{"compound": "Ac5Ru2O12", "space_group": "C2/m", "method": "r²SCAN", "hole eff. mass (b direction) [m_0]": 0.99, "hole band mass in a direction inclined at 6° to [001] [m_0]": 39}
{"compound": "SrS3", "space_group": "#41", "method": "r2SCAN+rVV10", "effective electron mass in the c direction [m_0]": 0.77, "electron mass parallel to the b-axis [m_0]": 0.85, "electron effective mass along the a axis [m_0]": 2.8}
{"compound": "PdCa4", "space_group": "#72", "method": "r²SCAN", "principal EFG component Vzz at the Pd site [×10²¹ V/m²]": -6.81, "asymmetry parameter η of the Pd EFG tensor": 0.42, "abs(CQ) for Pd [MHz]": 109, "highest ν_NQR(Pd) [MHz]": 31.6}
{"compound": "Ga7AuSr2", "space_group": "#99", "method": "r²SCAN", "E_form [eV atom⁻¹]": -0.54}
{"compound": "GaCu3Pt2", "space_group": "#15", "method": "r²SCAN", "volume-normalised absorption cross-section of a small spherical particle in water over 400–700 nm [μm²/μm³]": 20, "volume-normalised absorption cross-section of a small spherical particle in water over 700–1350 nm [μm²/μm³]": 5.1}
{"compound": "SnFe2BiO6", "space_group": "#1", "method": "r2SCAN+U", "Sn 5s electron count per atom (filled states)": 0.7, "occupied Sn 5s band center relative to the valence band maximum [eV]": -7.63, "Sn 5p electron count per atom (filled states)": 0.9, "occupied Sn 5p band center relative to the valence band maximum [eV]": -5.21, "O 2p electron count per atom (filled states)": 5.1, "occupied O 2p band center relative to the valence band maximum [eV]": -3.89}
{"compound": "W2NbTa6", "space_group": "#12", "method": "r²SCAN", "elastic constant C46 [GPa]": -3.2}
{"compound": "Al2O3", "space_group": "#11", "method": "r²SCAN", "atomic volume [Å3/atom]": 10.2, "observed": "Al2O3 (R-3c): volume 8.49 Å³/atom (diffraction)"}
{"compound": "Ru3CoCa2Ge4", "space_group": "#115", "method": "r²SCAN", "Ca 3d partial density of states at the Fermi level per eV per Ca atom": 0.33, "Co 3d partial density of states at the Fermi level per eV per Co atom": 0.75, "Ru 4d partial density of states at the Fermi level per eV per Ru atom": 0.95, "Ge 4s partial density of states at the Fermi level per eV per Ge atom": 0.058, "Ge 4p partial density of states at the Fermi level per eV per Ge atom": 0.21}
{"compound": "AgPt5Sc4", "space_group": "#123", "method": "r²SCAN", "imaginary dielectric function ε2 (interband only) at 3 eV": 8.8, "imaginary dielectric function ε2 (interband only) at 5 eV": 13}
{"compound": "Rh12Y2Si7", "space_group": "#147", "method": "r²SCAN", "Y 4d electron count per atom (filled states)": 2.0, "occupied Y 4d band center relative to the Fermi level [eV]": -2.87, "Rh 4d electron count per atom (filled states)": 8.4, "occupied Rh 4d band center relative to the Fermi level [eV]": -2.94, "Si 3p electron count per atom (filled states)": 2.7, "occupied Si 3p band center relative to the Fermi level [eV]": -4.16}
{"compound": "PaRb3F8", "space_group": "#139", "method": "r²SCAN", "average partial charge on rubidium by Bader partitioning [e]": 0.92, "average partial charge on protactinium by Bader partitioning [e]": 3.29, "average partial charge on fluorine by Bader partitioning [e]": -0.76}
{"compound": "Cs2NaInI6", "space_group": "Fm-3m", "method": "r2SCAN+rVV10", "occupied I 5p band center relative to the valence band maximum [eV]": -1.23}
{"compound": "NaNpO2(AsO4)", "space_group": "P-1", "method": "r2SCAN+U", "atomic volume [Å3/atom]": 15.7}
{"compound": "Sc7Hf", "space_group": "Fm-3m", "method": "r²SCAN", "spontaneous magnetization [T]": 0.19, "Fermi-level spin polarization [%]": -9}
{"compound": "CaCr4S8", "space_group": "R-3m", "method": "r2SCAN+SOC", "magnetocrystalline anisotropy K [MJ/m³]": -0.33, "anisotropy energy E_ani [meV per magnetic atom]": -0.14, "spin part of the magnetisation [T]": 0.44}
{"compound": "K4NaI5", "space_group": "R-3m", "method": "r2SCAN+rVV10", "energy separation ΔE to the next valence band [eV]": 0.00}
{"compound": "MnNb2", "space_group": "#139", "method": "r²SCAN", "principal EFG component Vzz at the Nb site [×10²¹ V/m²]": 1.69, "asymmetry parameter η of the Nb EFG tensor": 0.00, "abs(CQ) for Nb [MHz]": 13.0, "highest ν_NQR(Nb) [MHz]": 2.17, "principal EFG component Vzz at the Mn site [×10²¹ V/m²]": -0.96, "asymmetry parameter η of the Mn EFG tensor": 0.00}
{"compound": "Pd7YTe2", "space_group": "#139", "method": "r²SCAN", "Y 4d electron count per atom (filled states)": 1.9, "occupied Y 4d band center relative to the Fermi level [eV]": -3.01, "Pd 4d electron count per atom (filled states)": 9.3, "occupied Pd 4d band center relative to the Fermi level [eV]": -2.99, "Te 5s electron count per atom (filled states)": 1.7, "occupied Te 5s band center relative to the Fermi level [eV]": -12.83}
{"compound": "Co3As", "space_group": "#63", "method": "r²SCAN", "E_form [eV atom⁻¹]": 0.03}
{"compound": "AgNi3O", "space_group": "#221", "method": "r2SCAN+SOC", "Ni orbital moment for magnetization along [111] [μB]": 0.036, "Ni orbital moment for magnetization along [1 −1 0] [μB]": 0.037}
{"compound": "Rh2PtK2O6", "space_group": "#12", "method": "HSE06", "calculated minimum vertical gap between the valence and conduction bands [eV]": 3.41, "calculated fundamental gap including spin–orbit effects [eV]": 3.20, "calculated direct gap Eg,dir with spin-orbit coupling included [eV]": 3.42}
{"compound": "Ga3CuCa3Si2", "space_group": "#189", "method": "r²SCAN", "ρλ figure of merit along the worst transport axis [×10⁻¹⁶ Ω m²]": 36.1}
{"compound": "SrAuTeO6", "space_group": "C2", "method": "r²SCAN", "average on-site plus induced spin moment μs per Au [μB]": 1}